BaHfZn2 [P4/mmm], +2% uniaxial strain along [110], other dimensions held; DFT (PBE); calculated bandgap energy: 0.00 eV
AlSiGeTaO8 [I-4m2]; DFT (r2SCAN); calculated bandgap energy: 4.27 eV
Nb3TaC4 [Pmm2], +2.4% (100) biaxial strain; optB88-vdW; calculated bandgap energy: 0.00 eV
ZnLi6O4 [P42/nmc]; HSE06@PBE; calculated bandgap energy: 5.32 eV
wurtzite AlN; PBE0@PBE; calculated bandgap energy: 6.17 eV [experiment: band gap 6.2 eV (2H, direct)]
orthorhombic NaOH; GW (G0W0 from PBE); calculated bandgap energy: 5.62 eV
PbMg2 [Fm-3m]; PBE+D3(BJ); calculated bandgap energy: 0.00 eV
PtSnHfSe6 [P3m1], at the lattice parameters of HfTiPtSe6; PBE+D3(BJ); calculated bandgap energy: 0.00 eV
tetragonal PbO; DFT (LDA); calculated bandgap energy: 1.25 eV [experiment: band gap 1.9 eV (litharge (α, tetragonal))]
Mg4VN4 [P-43m]; hybrid DFT (HSE06) (remark: doubtful: the run may have ended in a false, metastable or unconverged electronic or spin state); calculated bandgap energy: 0.00 eV
MoWS4 [P-6m2]; GW (G0W0 from PBE); calculated bandgap energy: 1.33 eV [experiment: MoWS4 (alloy, P63/mmc): band gap 1.4 eV (photoluminescence at ambient conditions)]
ε-Lu2S3, -1% uniaxial strain parallel to [11-20]; optB88-vdW; calculated bandgap energy: 2.25 eV [experiment: unstrained Lu2S3 (R-3c): band gap 3.44 eV (295 K, optical absorption edge)]
Ca2HfZrO6 [P4/mmm]; DFT (PBEsol); calculated bandgap energy: 3.41 eV
Ga2InBiO6 [R3]; PBE+D3; calculated bandgap energy: 1.80 eV
Pb4SnSe3Te2 [Cm]; DFT (PBEsol); calculated bandgap energy: 0.34 eV
PtSnS4 [P2/m], -2.25% (001) biaxial strain; PBE+D3(BJ); calculated bandgap energy: 0.58 eV
GdIn [Pm-3m]; DFT (PBEsol); calculated bandgap energy: 0.00 eV
γ-CuBr [F-43m], biaxially strained by +2% in the (111) plane, cell otherwise fixed; GW (G0W0 from PBE); calculated bandgap energy: 1.16 eV [experiment: unstrained CuBr (F-43m): optical gap 2.97 eV (the lowest exciton, extrapolated to 0 K)]
NbScSiGe [Pmc21], at the lattice parameters of ScVSiGe; DFT (PBE); calculated bandgap energy: 0.00 eV
NiTiGe [Pnma], -1.2% (010) biaxial strain; BLYP; calculated bandgap energy: 0.00 eV
trigonal Te [P3121], +3.6% (0001) biaxial strain; hybrid DFT (HSE06) (remark: doubtful: the step to a band edge, which was taken from another method's bands, may not hold here); calculated bandgap energy: 0.53 eV [experiment: unstrained Te (P3121): band gap 0.33 eV (0 K)]
Cu7InO4 [C2/m], -1% uniaxial strain parallel to [001]; DFT (r2SCAN); calculated bandgap energy: 0.68 eV
TiGeSi [C2/c], +1.5% uniaxial strain along [100]; DFT (PBE); calculated bandgap energy: 0.00 eV
SiC [P63/mmc]; GFN1-xTB (tight binding); calculated bandgap energy: 1.67 eV [experiment: SiC (6H, P63mc): band gap 3.02 eV]
rutile GeO2, +0.8% uniaxial strain parallel to [100]; GW (G0W0 from PBEsol); calculated bandgap energy: 3.65 eV [experiment: unstrained GeO2 (rutile, P42/mnm): band gap 4.68 eV]
AlGaSb2 [P-4m2]; PBE0@PBE; calculated bandgap energy: 1.60 eV
WSnO5 [I4mm]; PBE0@PBE; calculated bandgap energy: 4.75 eV
AlGa2InSb4 [Cm], under 3 GPa; DFT (PBEsol) (remark: doubtful: the gap is so narrow that the bands may be crossed or inverted); calculated bandgap energy: 0.11 eV
ZnCo6GeC2 [P4/mmm], -1.6% (001) biaxial strain; DFT (LDA); calculated bandgap energy: 0.00 eV
ZrGeSi4N8 [I-4]; PBE0; calculated bandgap energy: 4.38 eV
AuHf2 [I4/mmm]; revPBE; calculated bandgap energy: 0.00 eV
zinc-blende SnC; RPBE; calculated bandgap energy: 0.67 eV